Simulation summary

compound	space group	method	volume [Å³ per atom]	measured
pyrite-type RuS2	Pa-3	PET-OMATPES (a learned potential that was trained on r2SCAN), at its own relaxed structure and not DFT's	14.9	volume 14.72 Å³/atom (diffraction)